compound  symmetry  case  experiment  functional  remark  result
cubic C4H12Br4FeP  F-43m, No. 216  -1% equibiaxial strain in (001)  -  r2SCAN+D3(BJ)  -  lowest ω_opt(Γ) (< 0 if imaginary) 35.93 cm^-1
tetragonal ordered InP0.25As0.25Sb0.5  I-42m, No. 121  -  -  r2SCAN  doubtful: the gap is so narrow that the bands may be crossed or inverted  theoretical energy band gap 0.08 eV
orthorhombic LuNiIn2  Cmcm, No. 63  -  -  r2SCAN  -  cell length a 4.240 Å; b-axis lattice constant 10.25 Å; unit cell dimension c 7.332 Å; calculated density 9.655 g/cm³; average distance from each atom to its closest neighbor 2.702 Å
rhombohedral NiCo2HfO6  R3, No. 146  +0.8% equibiaxial strain in (0001)  -  HSE06  doubtful  reciprocal of the direction-averaged inverse hole effective mass 6.127 m₀
hexagonal copper(II) sulfide  P63/mmc, No. 194  -  -  WC  -  DOS near EF (about ±0.2 eV) 0.733 states/eV per atom; average Fermi velocity 4.526 10⁵ m/s
ErMn4Fe2Sn6  Cmm2  -  -  PBE  4f levels left out  theoretical k-mesh bandgap (can be wider than the actual bandgap, values under 0.1 eV given as 0) 0.00 eV
orthorhombic ordered Mg0.2Zn0.8O  Immm, No. 71  +2% equibiaxial strain in (001), other strain components zero  -  MACE-MPA-0+D3(BJ) (machine-learned potential)  -  elastic strain energy 10.04 meV atom⁻¹; mean in-plane stress σ∥ (positive = tensile) 7.780 GPa
orthorhombic MgCd3Ga5  Fmm2, No. 42  shear strain of +2.4% between the [100] and [001] directions  -  HSE06  -  DOS near EF (about ±0.2 eV) 0.326 states/eV per atom; elastic strain energy 0.330 meV atom⁻¹; shear stress 0.317 GPa
orthorhombic Au6ZnGa  Pmmm, No. 47  -  -  vdW-DF3-opt2  -  DOS near EF (about ±0.4 eV) 0.288 states/eV per atom
C8H12N4  P-1  +2.4% uniaxial strain along [001]  -  rVV10  doubtful  reciprocal of the direction-averaged inverse hole effective mass 7.628 m₀
cubic IrPd3  Pm-3m, No. 221  -  -  SevenNet-l3i5 (machine-learned potential)  -  volume per atom 15.2 Å^3/atom
orthorhombic MnPd7  Cmmm, No. 65  -  -  PET-OMat-S (machine-learned potential)  -  GH 48.89 GPa; isotropic Young's modulus in the Voigt–Reuss–Hill (VRH) scheme 130.4 GPa; Poisson's ratio (Voigt–Reuss–Hill average) 0.334; isotropic aggregate VP 4.228 km s⁻¹; aggregate shear-wave velocity VS 2.113 km s⁻¹; elastic-constant Debye temperature TD 285.1 K
tetragonal CdIn2GeAs4  I-42m, No. 121  -  -  MACE-MPA-0 (machine-learned potential)  -  incompressibility 52 GPa
rhombohedral TaNbCN  R-3m, No. 166  uniaxial [0001] strain of +2.4%  -  PET-OMat-S (machine-learned potential)  -  volume per atom 11.3 Å^3/atom
orthorhombic Nb3Ru5Ir4  Pmmm, No. 47  -  -  MACE-MPA-0 (machine-learned potential)  -  GH 156.8 GPa; isotropic Young's modulus in the Voigt–Reuss–Hill (VRH) scheme 402.4 GPa; Poisson's ratio (Voigt–Reuss–Hill average) 0.283; isotropic aggregate VP 6.045 km s⁻¹; aggregate shear-wave velocity VS 3.325 km s⁻¹; elastic-constant Debye temperature TD 445.9 K
tetragonal ordered GaAs0.75Sb0.25  P-4m2, No. 115  -  -  GFN1-xTB (tight binding)  -  volume per atom 25.3 Å^3/atom
trigonal InTe2  P-3m1, No. 164  -  -  rev-vdW-DF2  -  DOS near EF (about ±0.2 eV) 0.600 states/eV per atom; average Fermi velocity 7.267 10⁵ m/s; GH 15.77 GPa; isotropic Young's modulus in the Voigt–Reuss–Hill (VRH) scheme 42.36 GPa; elastic stiffness coefficient c11 68.42 GPa; elastic stiffness coefficient c12 31.80 GPa
MgZrCoRh  P-42m  -  -  HSE06  -  ΔHf -0.43 eV per atom
InScB2N4  P3m1  on the lattice of InAlB2N4  -  PBEsol  -  theoretical energy band gap 1.35 eV
NaIn2Cl3  Immm  -  -  HSE06  -  volume per atom 29.7 Å^3/atom
Zr4NO  I41md  -3% uniaxial strain along [001], other dimensions held  -  TPSS  doubtful: the average over energy may be far from the value at the Fermi level itself, and can even change the other way  DOS near EF (about ±0.4 eV) 0.493 states/eV per atom
hexagonal TaRu2  P6422, No. 181  at p = 6 GPa  -  r2SCAN  -  volume per atom 15.0 Å^3/atom
PbFCl-type lanthanum fluorosulfide  -  -0.5% equibiaxial strain in (001)  unstrained LaSF (P4/nmm): volume 18.96 Å³/atom (diffraction)  PET-MAD-S 1.6 (machine-learned potential)  -  volume per atom 19.0 Å^3/atom
AgAu2Al3In  Amm2  -  -  HSE06  -  theoretical energy band gap 0.00 eV
SrPb2SnTe3S  Pm  -  -  B3LYP  -  theoretical energy band gap 1.55 eV
tetragonal Ti2RuNi2Si5  P4/mmm, No. 123  -  -  PBEsol  -  volume per atom 12.6 Å^3/atom
rhombohedral ordered Hf0.75Ti0.25O2  R-3m, No. 166  at p = 4 GPa  -  r2SCAN  -  theoretical minimum vertical band gap 2.464 eV
monoclinic ordered In0.5Al0.5Se  C2/c, No. 15  -  -  PBEsol  -  volume per atom 24.9 Å^3/atom
trigonal CaGe2S3  P-3m1, No. 164  -  -  HISS  -  theoretical minimum vertical band gap 1.626 eV; reciprocal of the direction-averaged inverse hole effective mass 0.233 m₀; GH 47.49 GPa; isotropic Young's modulus in the Voigt–Reuss–Hill (VRH) scheme 115.7 GPa; elastic stiffness coefficient c11 126.3 GPa; elastic stiffness coefficient c12 32.08 GPa
tetragonal Mo5Ge3  I4/mcm, No. 140  uniaxial [001] strain of +0.75%  unstrained Mo5Ge3 (I4/mcm): band gap 0 eV (metallic, no gap)  HISS  -  theoretical energy band gap 0.00 eV
tetragonal Ta2TiWCo8  P-4m2, No. 115  at p = 4 GPa  -  r2SCAN  -  cell length a 4.721 Å; unit cell dimension c 6.669 Å; calculated density 11.90 g/cm³; average distance from each atom to its closest neighbor 2.478 Å; shortest bond length from Co to its first coordination sphere 2.347 Å; maximum first-shell Co–neighbour separation r_max 2.373 Å
FeCo4Pt  P6/mmm  +4.5% shear strain between [0001] and [11-20]  -  r2SCAN-L  -  net spin moment 1.68 μ_B/atom